DFT results

Within vdW-DF-C09, BaSnO2 in P4/nmm (remark: without LO-TO splitting) is found to have a highest-frequency Γ mode without LO–TO splitting of 399 cm^-1. Within PBE, alpha-MnS in Fm-3m (on the lattice of MnSe) (remark: without LO-TO splitting) is found to have a highest-frequency Γ mode without LO–TO splitting of 99 cm^-1. Measurements on unstrained MnS (rock salt, Fm-3m) find a highest zone-centre phonon of 185 cm⁻¹ (infrared reflectance).